Computed values

* Ba$_{11}$BiCu$_6$W$_6$O$_{36}$ (P1, triclinic): r²SCAN+U theoretical bandgap energy 1.05 eV
* Rb$_5$Mo$_4$AsO$_{16}$ (P$\bar{1}$, triclinic): DFT (r2SCAN) theoretical bandgap energy 3.68 eV
* PdIn$_{14}$Ge$_6$S$_{28}$ (P1, triclinic): r²SCANh theoretical bandgap energy 1.84 eV
* HfZr3O8 (P-42m): DFT (r2SCAN) theoretical bandgap energy 4.71 eV
* merenskyite (PdTe$_2$), NSP calculation: r²SCAN+rVV10 theoretical bandgap energy 0.00 eV [lab value: PdTe2 (P-3m1): band gap = 0 eV (a metal, no gap)]
* Bi$_{12}$MoSb$_{11}$Te$_{36}$ (P1, triclinic): r²SCAN+rVV10 theoretical bandgap energy 0.52 eV
* SrAs$_2$O$_4$ (P2$_1$/c, monoclinic): hybrid DFT (HSE06) theoretical bandgap energy 3.76 eV
* Ba2PbSi2O6(SO4) (Pnma): DFT (r2SCAN) theoretical bandgap energy 4.52 eV
* Mg$_2$SiO$_4$ (Cmc2$_1$, orthorhombic): DD-r²SCANH theoretical bandgap energy 8.78 eV [lab value: Mg2SiO4 (forsterite, Pnma): band gap = 8.7 eV (300 K, normal-incidence specular reflectance)]
* Cs3Y2I9 (P-3m1): hybrid DFT (HSE06) theoretical bandgap energy 3.68 eV
* CoPtH (P4/mmm, tetragonal): DFT (r2SCAN) theoretical bandgap energy 0.00 eV
* magnesite (MgCO$_3$): hybrid DFT (HSE06) theoretical bandgap energy 7.19 eV
* Pm$_{31}$AsN$_{30}$ (R$\bar{3}$, rhombohedral): hybrid DFT (HSE06) (remark: 4f levels left out) theoretical bandgap energy 0.46 eV
* Li$_3$Mg$_2$NbO$_6$ (Fddd, orthorhombic): hybrid DFT (HSE06) theoretical bandgap energy 5.37 eV
* Cd$_2$Nb$_2$O$_7$ (I$\bar{4}$2d, tetragonal): HSEsol theoretical bandgap energy 3.56 eV
* La$_7$Al$_4$B$_{36}$ (I4/mmm, tetragonal): DFT (r2SCAN) theoretical bandgap energy 0.00 eV
* BaTbMgFeO$_5$ (P4mm, tetragonal): hybrid DFT (HSE06) (remark: 4f levels left out) theoretical bandgap energy 3.81 eV
* BaSrInO$_3$Cl (P4/nmm, tetragonal): hybrid DFT (HSE06) theoretical bandgap energy 3.78 eV
* pyrite-type MgSe2 (Pa-3): r²SCAN+rVV10 theoretical bandgap energy 2.06 eV
* spinel Ni$_2$GeO$_4$: r²SCAN+U+rVV10 theoretical bandgap energy 2.81 eV
* LiInI$_2$ (I$\bar{4}$2d, tetragonal): HSE06+D3 theoretical bandgap energy 2.90 eV
* AgCdGaTe$_3$ (Cm, monoclinic): hybrid DFT (HSE06) theoretical bandgap energy 0.75 eV
* Tl$_2$Ga$_4$O$_9$ (P3c1, trigonal): hybrid DFT (HSE06) theoretical bandgap energy 2.38 eV
* Li$_4$CaMg$_2$Si$_2$N$_6$ (P$\bar{1}$, triclinic): HSEsol theoretical bandgap energy 4.24 eV
* As$_2$Te$_3$ (P2$_1$/m, monoclinic): r²SCAN+D4 theoretical bandgap energy 0.56 eV [lab value: As2Te3 (C2/m): band gap = 1.0 eV (298 K)]
* Li17Zr9N17 (P3m1): DFT (r2SCAN) theoretical bandgap energy 1.10 eV
* Al$_3$O$_4$(OH) (P$\bar{1}$, triclinic): DD-r²SCANH theoretical bandgap energy 9.57 eV
* SbAsTe$_3$ (R3m, rhombohedral): evGW0 theoretical bandgap energy 0.32 eV
* alpha-ZnP$_2$: r²SCAN+rVV10 theoretical bandgap energy 1.59 eV [lab value: band gap = 2.1 eV (single crystal, indirect gap)]
* WRe$_3$ON$_7$H$_4$ (Pm, monoclinic): hybrid DFT (HSE06) theoretical bandgap energy 0.83 eV
* ordered PbZr$_{0.5}$Ti$_{0.5}$O$_3$ (P4mm, tetragonal): hybrid DFT (HSE06) theoretical bandgap energy 3.47 eV
* sodalite-type Ca$_4$Al$_6$O$_{12}$S (I$\bar{4}$3m, cubic): DFT (r2SCAN) theoretical bandgap energy 4.25 eV